Computed values

At the an independent-particle absorption spectrum (r2SCAN+rVV10, shifted to HSE06's gap) level, CsB3Se5 (No. 19) (remark: 0.38 eV above the gap) shows an E(α = 1 μm⁻¹) of 3.08 eV.
At the HSE06 level, Ga2GeO5 (P2/m) shows a calculated band-gap energy of 4.05 eV.
At the Boltzmann equation in r2SCAN level, tin monotelluride (SnTe) (No. 198) (temperature: 300) shows a Tr(κ_L)/3 (r2SCAN, T = 300 K) of 0.42 W m-1 K-1, a lattice thermal conductivity along the least conductive direction at 300 K (BTE, r2SCAN) of 0.42 W m-1 K-1, a highest-to-lowest directional ratio of lattice thermal conductivity κ_l at 300 K obtained by solving the BTE with r2SCAN force constants of 1.00, a mean ratio of phonon line width to phonon frequency at 300 K (DFT-BTE, r2SCAN) of 1.86 % and an off-diagonal share of the lattice thermal conductivity at 300 K from r2SCAN Boltzmann transport of 30.35 %. When SnTe (Fm-3m) is measured, the thermal conductivity is 9.1 W/(m K) (300 K).
At the r2SCAN+rVV10 level, PaOs3B (No. 194) shows a bulk modulus K of 282 GPa.
At the r2SCAN level, Mn2FeAg3 (No. 129) shows a bulk modulus K of 100 GPa.
At the r2SCANh level, GaAl3O6 (No. 148) shows a calculated band-gap energy of 6.89 eV. In the lab, GaAl3O6 (alloy, R-3c) shows a band gap of 7.88 eV (film, XPS energy-loss onset).
According to r2SCAN, Cu2PdTe3 (No. 194) has a G-modulus of 19 GPa and an E of 52 GPa.
According to r2SCAN, Si2B2O7 (Pmn21) has a G-modulus of 65 GPa and an E of 157 GPa.
At the r2SCAN level, Na2BaCaTa4O12 (No. 71) shows an electrical resistivity of a square nanowire 8 nm wide at 300 K (r2SCAN) of 33.9 μΩ·cm.
According to TASK, NaLiB2C2 (P63/mmc) has a calculated band-gap energy of 1.18 eV.
According to r2SCAN, Sn5O9 (No. 10) has a bulk modulus K of 124 GPa.
According to r2SCAN, Cu11Zn3GeS15 (No. 8) has an average volume per atom of 17.9 Å^3/atom.
At the r2SCAN level, Ba4Ru3O15 (Cmc21) shows a density of 4.40 g/cc, an energy above the convex hull of competing phases of 75 meV per atom and a cohesive energy (E_coh) of 4.88 eV atom⁻¹.
At the r2SCAN+DMFT at 600 K with no U on the anions, paramagnetic, from the conductivity under 0.5 eV level, Li2HfV6N9 (No. 193) (double counting: following, bands: r2scan, kelvin: 600, wavelength: 5000) shows an effective plasma frequency ω_p from the DMFT optical spectral weight below 0.5 eV of 3.15 eV.
According to r2SCAN+rVV10, LiHfZrIr2CuSn2 (R3m) has an average volume per atom of 16.6 Å^3/atom.
According to r2SCAN+U, copper divanadate (Cu2V2O7) (No. 62) has a density of 3.61 g/cc and an energy above the convex hull of competing phases of 24 meV per atom. Measurements on Cu2V2O7 (β (ziesite), C2/c) find a density of 3.869 g/cm³ (calculated from X-ray cell).
At the r2SCAN level, L12 TiNi3(221) surface (spin polarization neglected) shows a surface energy γ of 2.62 J/m^2.
According to r2SCAN+rVV10, In4GeTe5(110) surface (No. 87) has a surface energy γ of 0.43 J/m^2.
According to r2SCAN, Ta9Ir8AuIn2Sn7 (No. 119) has a G-modulus of 80 GPa and an E of 210 GPa.
At the r2SCAN level, Tm26S33 (No. 8) shows a formation energy from the elements of -2.34 eV atom⁻¹.
At the strained cells' stresses (r2SCAN) level, K3OI (Pm-3m) (temperature: 900, bands: hse06, carriers: holes, doping: 19) shows a P-wave modulus M as provided to AMSET of 42 GPa.
At the Eliashberg theory (on r2SCAN's linear response, with PBEsol's spin-orbit correction) level, CaSn4 (No. 63) (spin-orbit: if heavy) shows a r2SCAN superconducting coherence length in the clean limit, including any spin-orbit correction of 106 nm, a relative spread of the superconducting gap over the Fermi surface (r2SCAN, with any SOC correction) of 21 % and an electron–phonon coupling constant times mean square phonon energy (r2SCAN, including any spin–orbit correction) of 87 meV².
At the r2SCAN level, MgFeCo2 (No. 225) shows an average volume per atom of 12.2 Å^3/atom.
At the r2SCAN+rVV10 level, CsCdSb (No. 129) shows a bulk modulus K of 22 GPa.
According to HSE06, LiBa2InTe3 (No. 186) has a calculated band-gap energy of 1.90 eV.
According to r2SCAN, TlAgZn2As2S6 (No. 121) has a density of 4.67 g/cc, an energy above the convex hull of competing phases of 44 meV per atom and a cohesive energy (E_coh) of 3.07 eV atom⁻¹.
According to r2SCAN, α-aluminum orthoarsenate has a net spin moment of 0.00 μ_B/atom.
According to r2SCAN+U, at 300 K with vibrations, MgRh2TiO6 (No. 146) has a V(300 K) from r2SCAN+U including phonons of 10.45 Å^3/atom.
According to G0W0 from r2SCAN, CsHg2F6 (No. 225) has a reduction in band dispersion at E_F by G₀W₀ corrections to r²SCAN of -7 %, a G0W0 occupied bandwidth (r2SCAN starting point) of 6.88 eV and a G_0W_0(r²SCAN) QP spectral weight Z at the Fermi energy of 0.54.
According to G0W0 from r2SCAN, Pd2Ga2Al (No. 164) has a G0W0 electron lifetime at 2 eV of 15.6 fs, a single-shot GW inelastic MFP of excited electrons at 2 eV of 10.6 nm, a single-shot GW inelastic MFP of excited electrons at 5 eV of 3.6 nm, a hot-hole lifetime at 2 eV (G0W0) of 11.3 fs and a hole IMFP at 2 eV (G0W0) of 6.7 nm.
At the Boltzmann equation in PET-MAD, on a structure that the potential relaxed and DFT didn't level, YGeAsO6 (No. 149) (temperature: 300) shows a proportion of lattice thermal conductivity due to interband phonon tunnelling at 300 K (Boltzmann transport, machine-learned interatomic potential) of 2.14 %, a four-phonon scattering rate normalized to the total rate for heat-carrying phonons at 300 K (BTE with MLP force constants) of 2.4 %, a thermal-conductivity-weighted median phonon mean free path at 300 K from the BTE with a machine-learning interatomic potential of 42.2 nm, an a-axis lattice thermal conductivity at 300 K (BTE, machine-learned potential) of 16.46 W m-1 K-1, a lattice thermal conductivity along the b axis at 300 K from the Boltzmann transport equation with a machine-learning potential of 16.46 W m-1 K-1 and a κ_L,c(300 K) from MLIP + phonon BTE of 12.03 W m-1 K-1.
According to r2SCAN+rVV10, Mg2TiN2 (P-3m1) has an average volume per atom of 12.0 Å^3/atom.